First-principles data

B3PW91 run on GaIn2P2As [Imm2] finished: calculated Eg^dir = 1.639 eV
r2SCAN run on CoRuB2 [I-4m2] (remark: doubtful: it includes the strain energy of another functional's geometry) finished: ΔEf = -0.21 eV atom⁻¹
PBEsol run on BiTaO4 [Pmn21] finished: calculated band gap = 2.32 eV; vs measured: BiTaO4 (P-1): band gap = 2.77 eV (powder, UV-visible diffuse reflectance)
PBE run on rutile-type iridium oxide, biaxially strained by -4.5% in the (001) plane finished: V/N = 10.3 Å^3/atom; vs measured: unstrained IrO2 (P42/mnm): volume = 10.68 Å³/atom (diffraction)
rev-vdW-DF2 run on ReSTe [P-6m2] finished: ΔEf = -0.05 eV atom⁻¹
PBE run on Cu2NF [P-4m2], -0.8% biaxial strain in the (001) plane finished: lattice strain perpendicular to the (001) planes = 0.571 %
PBE0@PBE run on Pb2TlCsF6 [R3], biaxially strained by +1% in the (0001) plane finished: calculated Eg^dir = 5.943 eV
LDA run on PbGe3 [P3m1] finished: theoretical density = 6.732 g/cm^3, avg. NN distance rNN = 2.529 Å, unit-cell edge length a = 4.174 Å, unit-cell parameter c = 13.90 Å, average of the 4 shortest interatomic distances from the Pb site = 2.649 Å
PBEsol run on VTiO4 [Pmmm], biaxially strained by -1% in the (001) plane finished: DOS within ~0.4 eV of EF = 0.390 states/eV per atom, spin polarization P close to the Fermi level = 84.42 %, maximum site-projected spin moment = 0.985 Bohr magnetons
PET-OMat-S+D3(BJ) (machine-learned potential) run on 2H-tin disulfide, shear strain of +3.6% between the [1-100] and [0001] directions finished: strain energy = 0.518 meV/atom, shear component of the stress tensor = 0.186 GPa
PBE run on gallium antimonide [F-43m], lattice fixed to that of GaBi finished: Voigt–Reuss–Hill shear modulus = 24.38 GPa, Hill-averaged Young's modulus = 55.17 GPa, elastic stiffness coefficient c11 = 50.20 GPa, elastic stiffness coefficient c12 = 12.32 GPa, elastic stiffness coefficient c44 = 28.87 GPa, Poisson's ratio (Voigt–Reuss–Hill average) = 0.131; vs measured: unstrained GaSb (F-43m): shear modulus = 34.2 GPa (isotropic average of measured elastic constants), C11 = 88.39 GPa (single crystal, 298 K), C44 = 43.3 GPa (single crystal, 298 K, adiabatic); unstrained GaSb (cubic, F-43m): C12 = 40.4 GPa (298 K); unstrained GaSb (sphalerite, F-43m): Poisson's ratio = 0.3; unstrained GaSb (zincblende, F-43m): Young's modulus = 88 GPa (isotropic polycrystal average)
PBEsol run on SnSiO4 [P21], +3% biaxial strain in the (001) plane, other dimensions held finished: strain energy = 1.972 meV/atom, half-trace of the in-plane stress tensor (compression negative) = 0.902 GPa
PET-OMat-S+D3(BJ) (machine-learned potential) run on mercurous sulfate [P2/c], biaxially strained by -2% in the (001) plane finished: V/N = 17.2 Å^3/atom; vs measured: unstrained Hg2SO4 (P2/c): volume = 16.61 Å³/atom (diffraction)
rigid-ion Morse (force field) run on TiSiO4 [Cmmm], +1.5% biaxial strain in the (001) plane finished: V/N = 9.5 Å^3/atom
PW91 run on Al3InC3 [P-6m2] finished: DOS within ~0.2 eV of EF = 0.252 states/eV per atom
PBEsol run on PbNiCoMn [F-43m] finished: calculated band gap = 0.00 eV
rev-vdW-DF2 run on PtHfS2Se2 [P2/m] finished: lowest optical-branch frequency at the BZ center (negative for an imaginary mode) = -91.44 cm-1
PBEsol run on potassium tantalate [Pm-3m], relaxed from R3c finished: V/N = 12.7 Å^3/atom; vs measured: volume = 12.69 Å³/atom (298 K, diffraction)
PBE run on MnHgSSe [P3m1], lattice fixed to that of HgZnSSe (remark: doubtful) finished: DOS within ~0.2 eV of EF = 0.061 states/eV per atom, spin polarization P close to the Fermi level = 22.87 %
SevenNet-l3i5 (machine-learned potential) run on ZrHfSi2O8 [Pm] finished: V/N = 17.5 Å^3/atom
optB88-vdW run on Al7GaAs4Sb4 [Cm] finished: electron effective mass = 0.12 m₀
PBE run on InSbSeTe2, 2D slab, lattice fixed to that of BiSbSeTe2 finished: calculated Eg^dir = 0.703 eV
r2SCAN run on Ti [Im-3m], at 3 GPa finished: calculated band gap = 0.00 eV; vs measured: Ti (β (bcc), Im-3m) at ambient pressure: band gap = 0 eV (metallic, no gap)
PBEsol run on Mn2PCl [Cm] finished: DOS within ~0.4 eV of EF = 0.659 states/eV per atom, maximum site-projected spin moment = 3.182 Bohr magnetons